Simulation summary

rev-vdW-DF2 gives Sn<sub>2</sub>NP (No. 166) a density of states within about 0.2 eV of the Fermi level of 0.391 states/eV per atom and a mean Fermi velocity of 8.439 10⁵ m/s.
GGA-PBE gives MoSiC<sub>2</sub> (No. 6) (Pm configuration, 50% heteroatomic pairs) a density of states within about 0.4 eV of the Fermi level of 0.490 states/eV per atom and an energy relative to the R3m order of 0.010 meV/atom.
When unstrained AlSb (F-43m) is measured, the band gap is 1.6 eV. GGA-PBE predicts that AlSb (F-43m) (+1.2% biaxial strain in the (111) plane) has a computed band gap of 0.97 eV.
In the lab, unstrained CsTiBr3 (P63/mmc) shows a volume of 32.27 Å³/atom (diffraction). MACE-MPA-0 (machine-learned potential) gives CsTiBr3 (P63/mmc) (+1% uniaxial strain along [1-100]) a volume of 34.4 Å³ per atom.